Calculated properties

Cu$_{2}$GaInO$_{4}$ [P2/m, no. 10], [100] axis strained uniaxially by -1% by revPBE+D3(BJ) (remark: doubtful: the gap is so narrow that the bands may be inverted) → effective mass of electrons 0.47 m_e
thallium bismuth disulfide [P6$_{3}$/mmc, no. 194], fixed TlInS$_{2}$ cell by GGA-PBEsol → K$_{0}$ 71 GPa; vs experiment: unstrained TlBiS2 (R-3m): bulk modulus 37.6 GPa
CaAg4Bi2 [R-3m] by GGA-PBE → heat of formation -0.19 eV per atom
zinc-blende mercury(II) sulfide by PET-OMat-S (machine-learned potential) → K$_{0}$ 47 GPa; vs experiment: HgS (phase not stated): bulk modulus 68.6 GPa
C15 ZrV2 [Fd-3m], -1% biaxial strain in the (110) plane by GGA-PBEsol → density of states N(E) averaged over approximately E$_{F}$ ± 0.2 eV 1.836 states/eV per atom, ΔE vs. the undeformed cell 0.824 meV atom⁻¹, mean biaxial stress (tension positive) -0.800 GPa
Cd$_{2}$HgS$_{4}$Zn [P3m1, no. 156] by GGA-PBEsol (remark: doubtful: it includes the strain energy of another functional's geometry) → heat of formation -0.55 eV per atom
Ca2ZrHfO6 [I4/m] by r²SCAN → heat of formation -3.56 eV per atom
Ga$_{4}$Se$_{3}$Te [P$\bar{3}$m1, no. 164] by PET-MAD-S 1.6+D3(BJ) (machine-learned potential) → average volume per atom 25.8 Å^3/atom
CaO$_{8}$V$_{4}$ [R$\bar{3}$m, no. 166] by r²SCAN (remark: doubtful: it includes the strain energy of another functional's geometry) → heat of formation -2.72 eV per atom
CuAu-ordered AsGa$_{2}$P, (001) in-plane biaxial strain of +1.6%, no out-of-plane cell relaxation by MACE-MPA-0 (machine-learned potential) → ΔE vs. the undeformed cell 5.904 meV atom⁻¹, mean biaxial stress (tension positive) 2.555 GPa
Al$_{4}$GaSb$_{5}$ [R3m, no. 160], (0001) biaxial strain, ε = +0.75% by GGA-PBE → average volume per atom 30.6 Å^3/atom
NbWS4, sheet, +3.6% biaxial strain in its plane by GGA-PBE → E$_{vac}$ − E$_{F}$ 6.00 eV
AlIn$_{2}$N$_{4}$Sc [R3m, no. 160], (0001) biaxial strain, ε = +1% by GGA-PBEsol → calculated smallest direct gap 1.618 eV
MoRe$_{2}$Zr [P2/m, no. 10], 10 GPa by LDA → density of states N(E) averaged over approximately E$_{F}$ ± 0.2 eV 0.645 states/eV per atom, Fermi velocity averaged over the Fermi surface 5.725 10⁵ m/s
cubic potassium hexabromostannate(IV) [Fm$\bar{3}$m, no. 225], (110) in-plane biaxial strain of -1.5%, no out-of-plane cell relaxation by GGA-PBE → lowest zone-center optical phonon frequency (negative if imaginary) -33.04 cm-1
Al$_{2}$GaO$_{6}$Sc [R3, no. 146] by SevenNet-l3i5 (machine-learned potential) → heat of formation -2.81 eV per atom
GeMg$_{2}$N$_{4}$Sn [Pc, no. 7], (100) in-plane biaxial strain of +1.5%, no out-of-plane cell relaxation by GGA-PBE → m$_{h}$* (harmonic average over directions) 0.493 m_e, ΔE vs. the undeformed cell 5.597 meV atom⁻¹, mean biaxial stress (tension positive) 4.561 GPa
Mg$_{2}$O$_{6}$SiTi [Cm, no. 8] by MACE-MPA-0+D3(BJ) (machine-learned potential) → K$_{0}$ 165 GPa
silicon(IV) oxide [P6$_{2}$22, no. 180], (0001) biaxial strain, ε = -3% by WC → calculated energy band gap 5.64 eV; vs experiment: unstrained SiO2 (amorphous, fused silica): band gap 9.0 eV (298 K)
lanthanum zirconium oxide [Fd$\bar{3}$m, no. 227], [001] axis strained uniaxially by +1.5% by r²SCAN → calculated smallest direct gap 4.484 eV
zirconium(IV) silicate [F$\bar{4}$3m, no. 216] by GGA-PBEsol → heat of formation -3.00 eV per atom; vs experiment: ZrSiO4 (zircon, I41/amd): formation enthalpy -2033.4 kJ/mol
Sb$_{2}$Se$_{2}$Te [R$\bar{3}$m, no. 166] by LDA (remark: doubtful: the gap is so narrow that the bands may be crossed or inverted) → calculated smallest direct gap 0.021 eV
Ag$_{4}$CaCdLa$_{2}$ [P4/mmm, no. 123] by GGA-PBE → elastic stiffness coefficient c$_{33}$ 67.13 GPa, elastic stiffness coefficient c$_{44}$ 13.46 GPa, Poisson's ratio from the Hill-averaged bulk and shear moduli 0.382, longitudinal wave velocity of the polycrystalline aggregate 3.127 km s⁻¹, S-wave velocity of the polycrystalline material 1.367 km s⁻¹, Debye temperature from elastic constants 156.5 K
InS, sheet by GGA-PBE → lowest zone-center optical phonon frequency (negative if imaginary) 43.67 cm-1